First-principles data

hybrid DFT (HSE06) predicts that CaCdAsBr [P-6m2] has a calculated VBM–CBM gap of 0.6 eV.
DFT (LDA) predicts that the (10-10) surface of sederholmite (nickel selenide) (9.5 Å thick film) has a calculated VBM–CBM gap of 0.0 eV.
In the lab, GeS (Pnma) shows a band gap of 1.6 eV (nanostructure, 60 layers, absorption edge). hybrid DFT (HSE06) gives a sheet of orthorhombic GeS [Pnma] (4 layers) a calculated VBM–CBM gap of 1.9 eV.
rVV10 predicts that Ga3PAs2 [Imm2] has a calculated VBM–CBM gap of 0.7 eV.
revPBE predicts that CaCu2Pt3 [Cmmm] has a calculated VBM–CBM gap of 0.0 eV.
SCAN predicts that VSSe [P3m1] has a calculated VBM–CBM gap of 0.0 eV.
DFT (PBE) predicts that YLuO3 [P3m1] has a calculated VBM–CBM gap of 4.1 eV.
DFT (r2SCAN) gives the (010) surface of TaNbAl6 [C2/m] (3.9 Å thick film) a calculated VBM–CBM gap of 0.0 eV.
rSCAN gives SrNb3C6 [R3m] a calculated VBM–CBM gap of 0.0 eV.
DFT (LDA) predicts that Sc2InAlN4 [C2/m] has a calculated VBM–CBM gap of 1.5 eV.
DFT (PBE) predicts that the (010) surface of LaAu [Cmcm] (11.4 Å thick film) has a calculated VBM–CBM gap of 0.0 eV.
HSE06+D3(BJ) gives the (11-20) surface of Cd2SeTe [P3m1] (6.6 Å thick film) a calculated VBM–CBM gap of 2.7 eV.
optB88-vdW predicts that the (010) surface of Nb2AsP [Imm2] (6.9 Å thick film) has a calculated VBM–CBM gap of 0.0 eV.
Measurements on bulk ZrO2 (P21/c) find a band gap of 5.5 eV. revPBE gives the (001) surface of monoclinic zirconium dioxide (10.4 Å thick film) a calculated VBM–CBM gap of 3.6 eV.
PBE+D3(BJ) gives the (001) surface of Mg3Zn2O5 [Immm] (15.0 Å thick film) a calculated VBM–CBM gap of 1.4 eV.
PBEsol+U predicts that HfGeZrTiO8 [P2] has a calculated VBM–CBM gap of 3.2 eV.
PBE+D4 gives MgCdTe2 [R3m] a calculated VBM–CBM gap of 1.4 eV.
DFT (LDA) gives a 2D sheet of BiSbI6 [P312] (N = 3 layers) a calculated VBM–CBM gap of 1.9 eV.
DFT (PBE) predicts that BiVN2F2 [Cmmm] has a calculated VBM–CBM gap of 0.0 eV.
DFT (PBEsol) gives the (001) surface of rock-salt ScBi [Fm-3m] (9.0 Å film) a calculated VBM–CBM gap of 0.0 eV.
r²SCAN+rVV10 predicts that Y2InN3 [P4/mmm] has a calculated VBM–CBM gap of 0.6 eV.
Experiment gives Cs2TeCl6 (Fm-3m) an optical gap of 3.15 eV (powder, 300 K, UV-vis absorption). optB88-vdW predicts that vacancy-ordered double perovskite cesium tellurium chloride [Fm-3m] has a calculated VBM–CBM gap of 2.6 eV.
In the lab, bulk CaZn2Sb2 (P-3m1) shows a band gap of 0.26 eV (polycrystal, thermal gap from the Seebeck maximum). DFT (PBE) predicts that the (10-11) surface of CaZn2Sb2 [P-3m1] (6.9 Å thick film) has a calculated VBM–CBM gap of 0.6 eV.
HSE06@PBE gives the (100) surface of GeSiO4 [P21] (8.8 Å thick film) a calculated VBM–CBM gap of 6.0 eV.